Formula; Space group; System; Functional; Remark; Result; measured
NiCoFe3; Cmcm, #63; -; DFT-LDA; -; net spin moment 1.82 μ_B/atom; -
Al5N2As3; Imm2, #44; -; r²SCAN; without LO-TO splitting; highest phonon wavenumber at q = 0 (without LO–TO splitting) 693 1/cm; -
1T-tantalum(IV) selenide; P-3m1, #164; +2% strain along [1-100], no Poisson relaxation; HSE06+D3(BJ); -; computed band gap E_g 0.00 eV; unstrained TaSe2 (P63/mmc): band gap = 0 eV (a metal, no gap)
IrTaHf2O8; Cmm2, #35; -; GGA-PBEsol; -; ΔE_f -2.67 eV atom⁻¹; -
Bi3GaSe3Te3; Pm, #6; -; revTPSS; doubtful: it includes the strain energy of another functional's geometry; ΔE_f -0.29 eV atom⁻¹; -
Ni6Zn2N; Fm-3m; -; PET-OMat-S (machine-learned potential); -; "Voigt–Reuss–Hill shear modulus 72.22 GPa; Young's modulus E in the Hill approximation 190.5 GPa; elastic stiffness c11 249.9 GPa; elastic stiffness c12 138.4 GPa; elastic stiffness c44 85.89 GPa; ν_H 0.319"; -
MgTi3Zr3Se2; P-62m, #189; -; SevenNet-0 (machine-learned potential); -; compression modulus 103 GPa; -
Cs2SCl6; Fm-3m, #225; -; r²SCAN; without LO-TO splitting; highest phonon wavenumber at q = 0 (without LO–TO splitting) 332 1/cm; -
rhombohedral CuLaO3; -; +2.4% strain along [11-20], no Poisson relaxation; MS2; -; density of electronic states g(E) within roughly 0.2 eV on either side of the Fermi level 0.263 states/eV per atom; -
PtBaSe; P6_3/mmc, #194; -; rSCAN; -; computed band gap E_g 0.00 eV; -
In5P3S3; Pmm2, #25; -; MS1; -; computed band gap E_g 1.19 eV; -
V2WSiC4; P3m1, #156; -; PET-OMAD-S (machine-learned potential); -; minimum optical phonon frequency ω_min at the Γ point (imaginary modes negative) 74.85 1/cm; -
MoLi3S3F3; R3, #146; -; BEEF-vdW; -; average electron effective mass 0.98 m₀; -
Ga2ZnGeO6; P-3m1, #164; -; DFT-LDA; -; "Voigt–Reuss–Hill shear modulus 48.90 GPa; Young's modulus E in the Hill approximation 126.5 GPa; elastic stiffness c11 270.8 GPa; elastic stiffness c12 125.2 GPa; elastic stiffness c13 51.09 GPa; elastic stiffness c33 91.89 GPa"; -
AlSc2YN4; R3m, #160; -; r²SCAN; -; computed direct band gap 1.750 eV; -
Sn3Si2Ge; Imm2, #44; -; HSE; -; largest Si–ligand distance in the first coordination shell 2.609 Å; -
calcia; -; at 4 gigapascals; GGA-PBEsol; -; "direction-averaged optical dielectric constant 3.870; orientationally averaged refractive index in the long-wavelength limit 1.967; birefringence (n_e − n_o) 0.000"; CaO (Fm-3m) at ambient pressure: electronic permittivity = 3.28 (square of refractive index), refractive index = 1.838 (free lime in clinker)
N; Cmcm; +3% uniaxial strain along [010], other dimensions held; TM; -; computed band gap E_g 7.59 eV; N2 (Pa-3): optical gap = 8.5 eV (film, 6 K, VUV absorption)
K2NiF4-type ZrBa2O4; -; at 12 gigapascals; DFT-LDA; -; "direction-averaged optical dielectric constant 4.612; orientationally averaged refractive index in the long-wavelength limit 2.147; birefringence (n_e − n_o) 0.043"; -
CdMgBa4; P4/mmm, #123; -; r²SCAN; -; density of electronic states g(E) within roughly 0.2 eV on either side of the Fermi level 0.988 states/eV per atom; -
Zn2Al2Se5; P-3m1; -; TM; doubtful: it includes the strain energy of another functional's geometry; ΔE_f -0.64 eV atom⁻¹; -
CdPdMgBa; R3m, #160; -; r²SCAN; without LO-TO splitting; highest phonon wavenumber at q = 0 (without LO–TO splitting) 249 1/cm; -
Ru2Ta; I4/mmm, #139; -; HSE; -; computed band gap E_g 0.00 eV; -
CsK2RbAu2P2; Pm; +1% biaxial strain in the (001) plane; GGA-PBEsol; without LO-TO splitting; highest phonon wavenumber at q = 0 (without LO–TO splitting) 311 1/cm; -
Sn2OBr2; C2/m, #12; -; r²SCAN+rVV10; -; computed band gap E_g 2.51 eV; -
Ni2HfP2; P-3m1, #164; -; r²SCAN; -; ΔE_f -0.94 eV atom⁻¹; -
ZnNiCoZr; F-43m, #216; uniaxially strained by +0.5% along [111]; DFT-LDA; -; average volume per atom 13.0 Å3/atom; -
Au5Nb; Cmmm, #65; -; r²SCAN; -; minimum optical phonon frequency ω_min at the Γ point (imaginary modes negative) 52.52 1/cm; -
SnZnCu2SeTe3; Cm, #8; (001) plane strained biaxially by +2%; HSEsol; -; "strain-induced change in total energy 4.537 meV atom⁻¹; mean biaxial stress (tension positive) 1.344 GPa"; -
YTeH; C2/m, #12; -; PBE0-1/3+SOC; -; computed direct band gap 2.067 eV; -
Ru2HfP2; I4/mmm, #139; -; DFT-LDA; -; average volume per atom 14.0 Å3/atom; -
LiO; P-62m; -; optB88-vdW; -; average volume per atom 8.4 Å3/atom; LiO (P63/mmc): volume = 8.47 Å³/atom (diffraction)